At the DFT-PBEsol level, InGaAl2N4 in P-42m shows a theoretical electronic band gap of 1.9 eV.

At the DFT-HSE06 level, indium gallium scandium nitride (InGaSc2N4) in #156 (on the lattice of InGaAl2N4) shows a theoretical electronic band gap of 2.9 eV.

According to GLLB-SC, gallium aluminum arsenide (GaAlAs2) in #156 has a theoretical electronic band gap of 1.5 eV.

At the PBEsol+D3 level, PbGe5C6 in #156 shows a theoretical electronic band gap of 1.0 eV.

At the PBEsol+D3(BJ) level, cadmium telluride (CdTe5) in #53 (-0.5% uniaxial strain along [010]) shows a theoretical electronic band gap of 0.0 eV.

At the r2SCAN+rVV10 level, hafnium tantalum selenide (HfTaSe4) in #12 shows a theoretical electronic band gap of 0.0 eV.

According to DFT-PBE, zinc tin lead oxide (ZnSnPb2O4) in #107 has a theoretical electronic band gap of 1.3 eV.

According to DFT (LDA), Si9C in #44 has a theoretical electronic band gap of 0.0 eV.

At the DFT-PBEsol level, HfMoSi in F-43m shows a theoretical electronic band gap of 0.0 eV.

According to PBE+D3(BJ), GaB3N3As in #8 has a theoretical electronic band gap of 0.3 eV.

At the DFT-r2SCAN level, Ge5Si in #164 (-3% biaxial strain in the (0001) plane, other dimensions held) shows a theoretical electronic band gap of 0.2 eV.

At the GW (G₀W₀@PBE) level, YScGaN3 in P3m1 shows a theoretical electronic band gap of 1.5 eV.

According to SCAN, potassium rubidium tin oxide (KRbSn2O3) in #166 (+0.8% biaxial strain in the (0001) plane) has a theoretical electronic band gap of 1.2 eV.

In the lab, unstrained MoWS4 (alloy, P63/mmc) shows a band gap of 1.4 eV (photoluminescence at ambient conditions). At the DFT-HSE06 level, molybdenum tungsten sulfide (MoWS4) in #187 (+1% biaxial strain in the (0001) plane) shows a theoretical electronic band gap of 1.2 eV.

According to DFT-PBEsol, SiSn in P63mc (+2% uniaxial strain along [1-100], other dimensions held) has a theoretical electronic band gap of 0.0 eV.

Measurements on unstrained Cu (Fm-3m) find a band gap of 0 eV (a metal, no gap). According to DFT-PBEsol, fcc copper (+1.6% biaxial strain in the (001) plane) has a theoretical electronic band gap of 0.0 eV.

According to GFN1-xTB (tight binding), Ge2SiC in #156 (at 4 GPa) has a theoretical electronic band gap of 0.0 eV.

As measured, unstrained MnSi (P213) has a band gap of 0 eV (a metal, no gap). According to DFT (LDA), B20 manganese silicide (-1.5% biaxial strain in the (001) plane) has a theoretical electronic band gap of 0.0 eV.

At the DFT-PBEsol level, chromium molybdenum oxide (Cr3MoO12) in #99 shows a theoretical electronic band gap of 0.0 eV.

Measurements on MoSSe (P3m1) find an optical gap of 1.68 eV (film, 1 layer, photoluminescence). At the PBE+D3(BJ) level, MoSSe in #187 (-1.6% biaxial strain in the (0001) plane) shows a theoretical electronic band gap of 0.8 eV.

As measured, Pb0.5Sr0.5TiO3 (alloy) has an optical gap of 3.55 eV (film). At the DFT-PBE level, strontium lead titanium oxide (SrPbTi2O6) in #99 (at 5 GPa) shows a theoretical electronic band gap of 1.6 eV.

According to DFT (LDA), In3Al3PAs5 in #156 (+3% biaxial strain in the (0001) plane) has a theoretical electronic band gap of 0.4 eV.

In experiments on unstrained ZnSe (F-43m), the band gap is 2.58 eV (298 K, direct). At the PBEsol0 level, zinc-blende ZnSe (-0.5% biaxial strain in the (001) plane) shows a theoretical electronic band gap of 2.5 eV.

According to PBE0@PBE, indium aluminum arsenide (InAl3As4) in #6 has a theoretical electronic band gap of 2.5 eV.